Calculated properties

* monoclinic Ag$_{2}$Hf$_{2}$NbPO$_{10}$ (C2, #5): BLYP electron effective mass m* 0.52 m₀
* monoclinic RbHS (P2$_{1}$/m, #11), (010) plane strained biaxially by -1.5%: r²SCAN+D3(BJ)-ATM total (electronic + ionic) dielectric constant 5.5
* monoclinic Hf$_{5}$Al$_{2}$ (C2/m, #12), under 6 GPa: r²SCAN+rVV10 DOS near E$_{F}$ (about ±0.2 eV) 0.834 states/eV per atom
* rhombohedral CuSnSbTe (R3m, #160): PET-MAD-S 1.6 (machine-learned potential) average volume per atom 30.2 Å^3/atom
* monoclinic ScGe$_{2}$InSeS$_{4}$ (Cm, #8): GGA-PBEsol average volume per atom 21.4 Å^3/atom
* cubic Ba$_{4}$O$_{3}$ (P-43m, #215): MACE-MPA-0 (machine-learned potential) (remark: without LO-TO splitting) highest optical phonon frequency at Γ 296 cm-1
* TiAl3-type Pd3In (I4/mmm): optB88-vdW DOS near E$_{F}$ (about ±0.2 eV) 0.392 states/eV per atom, mean carrier speed at the Fermi energy 6.683 10⁵ m/s
* monoclinic FeCo$_{3}$Ni$_{2}$ (P2/m, #10): PET-OMat-S (machine-learned potential) lowest optical-branch frequency at the BZ center (negative for an imaginary mode) 113.5 cm-1
* monoclinic CaTi$_{2}$O$_{5}$ (C2, #5): HSE (remark: doubtful: the cell isn't fully relaxed) calculated bandgap energy 3.77 eV
* tetragonal FeCo$_{4}$Ge$_{3}$ (P4/mmm, #123): PBEsol+DMFT largest local d moment surviving at long times in the paramagnet 2.552 μB, largest instantaneous d-shell magnetic moment 2.760 μB
* H4NiO2Br2 (C2/m): r²SCAN average volume per atom 14.9 Å^3/atom
* orthorhombic ordered Ga$_{0.5}$Al$_{0.5}$P$_{0.5}$Sb$_{0.5}$ (Pmc2$_{1}$, #26): r²SCAN calculated bandgap energy 0.59 eV
* trigonal ordered GaP$_{0.75}$As$_{0.25}$ (P3m1, #156): r²SCAN total (electronic + ionic) dielectric constant 11.5
* trigonal Cd$_{2}$MgS$_{2}$Te (P3m1, #156): PET-OMat-S (machine-learned potential) lowest optical-branch frequency at the BZ center (negative for an imaginary mode) 33.74 cm-1
* orthorhombic ordered Sn$_{0.25}$Ge$_{0.75}$O$_{2}$ (Immm, #71): DD-RSH-CAM+SOC calculated smallest direct gap 4.844 eV
* hexagonal LuPdSi (P6$_{3}$/mmc, #194): r²SCAN (remark: doubtful) DOS near E$_{F}$ (about ±0.2 eV) 0.623 states/eV per atom
* monoclinic LaLuTa$_{2}$O$_{8}$ (C2, #5): MACE-MPA-0 (machine-learned potential) average volume per atom 13.0 Å^3/atom
* Sc3C2 (P-3m1): PET-OMat-S (machine-learned potential) E$_{f}$ -0.51 eV per atom
* cubic ZnTiF$_{6}$ (Fm-3m, #225): DFT-LDA (remark: doubtful) hole conductivity effective mass (directional harmonic mean) 1.185 m₀
* rhombohedral ordered SrSe$_{0.5}$Te$_{0.5}$ (R3m, #160): GGA-PBEsol E$_{f}$ -1.82 eV per atom
* hexagonal W$_{2}$GaC (P6$_{3}$/mmc, #194): GGA-PBEsol lowest optical-branch frequency at the BZ center (negative for an imaginary mode) 59.71 cm-1
* LiTiPdIn (F-43m): GGA-PBEsol single-crystal elastic constant C44 89.10 GPa, Poisson's ratio (Voigt–Reuss–Hill average) 0.286, aggregate compressional wave velocity V$_{P}$ 5.147 km/s, shear sound speed (polycrystalline) 2.816 km/s, Debye characteristic temperature from elastic data 374.7 K
* YGa4N5 (I4/m), on the lattice of ScGa4N5: GGA-PBEsol calculated smallest direct gap 1.224 eV
* hexagonal Ni$_{6}$SnSb (P-6m2, #187): RPA@r²SCAN E$_{f}$ -0.16 eV per atom
* KTaO3 (Pm-3m), started as P4mm: MGGAC calculated bandgap energy 2.75 eV [expt.: band gap = 3.5 eV (n-type)]
* orthorhombic Ba$_{2}$LiO$_{3}$ (Immm, #71): HSE DOS near E$_{F}$ (about ±0.2 eV) 0.590 states/eV per atom
* trigonal ordered Al$_{0.5}$Ga$_{0.5}$N (P3m1, #156), superlattice, 3/3 stacking: GGA-PBEsol average volume per atom 10.9 Å^3/atom
* monoclinic SO$_{3}$ (P2$_{1}$/c, #14), (010) plane strained biaxially by +3%: PBEsol+D3(BJ) calculated bandgap energy 5.47 eV
* SrAuSn (P4/nmm): HSE average volume per atom 28.6 Å^3/atom [expt.: SrAuSn (Pnma): volume = 25.91 Å³/atom (diffraction)]
* orthorhombic Ca$_{2}$ZnNi$_{2}$ (Immm, #71), +1.6% (100) biaxial strain, out-of-plane dimension fixed: HSEsol (remark: without LO-TO splitting) highest optical phonon frequency at Γ 209 cm-1
* In3Al3P2Sb4 (P3m1): N12 single-crystal elastic constant C44 23.90 GPa, Poisson's ratio (Voigt–Reuss–Hill average) 0.278, H$_{V}$ (empirical estimate) 4.340 GPa, aggregate compressional wave velocity V$_{P}$ 4.427 km/s, shear sound speed (polycrystalline) 2.455 km/s, Debye characteristic temperature from elastic data 267.3 K
* tetragonal ordered TiPtNiIn$_{0.5}$Al$_{0.5}$ (P-4m2, #115): MACE-MPA-0 (machine-learned potential) average volume per atom 14.9 Å^3/atom